Calculated properties

formula, space group, case, measured, method, remark, result
PtWTe4, P2/m, -, -, rVV10, -, lowest optical phonon at the zone centre (negative if imaginary) 48.19 cm⁻¹
ordered Ge0.75Si0.25, P-4m2, -, -, GGA-PBE, -, formation energy 0.02 eV/atom
MoSSe, -, 2D sheet, -, HSEsol, doubtful, ionization potential 5.78 eV
Ga3AlIn4P6As2, Pm, -, -, GGA-PBE, -, lattice constant a 7.078 Å; lattice constant b 4.089 Å; lattice constant c 13.65 Å; density 4.402 g/cm³; mean distance to the nearest neighbour 2.464 Å; β of the conventional cell 99.98 °
NbV2TiO8, Cmm2, -, -, GGA-PBEsol, -, magnetic moment 0.25 μB/atom
V2Ti2Si3Ge, Pm, -, -, GGA-PBE, -, density of states within about 0.2 eV of the Fermi level 0.712 states/eV per atom
VWRu2O8, Cmmm, -, -, r²SCAN+rVV10, -, volume 10.4 Å³/atom
Al2Ni, P-3m1, (0001)-plane biaxial strain: +1%, -, r²SCAN, doubtful, mean Fermi velocity 6.092 10⁵ m/s
Pb3CdO4, -, "2D sheet, +2.4% equibiaxial in-plane strain", -, LDA, doubtful, ionization potential 4.48 eV
Co2Mo2TiSi3, Cmcm, -, -, r²SCAN+rVV10, -, volume 12.9 Å³/atom
hexagonal YH3O3, -, -, formation enthalpy -337.6 kcal/mol (298 K), MACE-MPA-0 (machine-learned potential), -, formation energy -2.10 eV/atom
YNaF4, R-3m, +0.5% [0001] uniaxial strain, -, GGA-PBE, doubtful, lowest optical phonon at the zone centre (negative if imaginary) 93.67 cm⁻¹
GePbCSn, P3m1, -, -, SevenNet-l3i5 (machine-learned potential), -, formation energy 0.71 eV/atom
CaSrSn2O6, Amm2, -, -, GGA-PBEsol, -, lowest optical phonon at the zone centre (negative if imaginary) -89.16 cm⁻¹
AlScO3, Cm, -, -, r²SCAN, doubtful, electron effective mass 1.65 m_e
AuKO5, Ibam, -, -, GGA-PBE, -, calculated band gap 1.78 eV
ScNbO4, P-4m2, on the lattice of AlNbO4, "unstrained ScNbO4 (monoclinic wolframite-type, P2/c): band gap 4.8 eV (powder, UV-vis diffuse reflectance)", GW (G0W0@PBE), -, calculated smallest direct gap 3.401 eV
ThCo3, R-3m, -, -, PET-OMat-S (machine-learned potential), -, volume 14.8 Å³/atom
Zn2CdMgO4, P3m1, -, -, MACE-MPA-0 (machine-learned potential), -, shear modulus (Hill average) 30.65 GPa; Young's modulus (Hill average) 84.05 GPa; elastic constant C11 150.0 GPa; elastic constant C12 85.45 GPa; elastic constant C13 83.60 GPa; elastic constant C33 172.8 GPa
Sr3HfTiO7, I4mm, +2.4% biaxial strain in the (001) plane, -, r²SCAN, -, "energy relative to the unstrained cell 14.40 meV/atom; mean in-plane stress, positive in tension 6.801 GPa"
PbCdO2, Cm, on the lattice of SnCdO2, -, LDA, -, calculated smallest direct gap 1.617 eV
ZnHg3MgTe5, Cm, -, -, r²SCAN, -, calculated band gap 0.52 eV
PtSnS4, P2/m, (001)-plane biaxial strain: +1%, -, PBE+D3(BJ), -, lattice constant a 5.353 Å; lattice constant b 3.665 Å; lattice constant c 6.225 Å; density 6.011 g/cm³; mean distance to the nearest neighbour 2.429 Å; shortest distance from S to its first shell of neighbours 2.402 Å
cuprite (Cu2O), -, (110)-plane biaxial strain: +2.4%, "unstrained Cu2O (Cu2O type, Pn-3m): density 6.1 g/cm³ (293 K, X-ray density)", GGA-PBEsol, -, density 6.259 g/cm³; mean distance to the nearest neighbour 1.836 Å; shortest distance from O to its first shell of neighbours 1.835 Å; longest distance from O to its first shell of neighbours 1.839 Å; strain normal to the (110) plane -4.470 %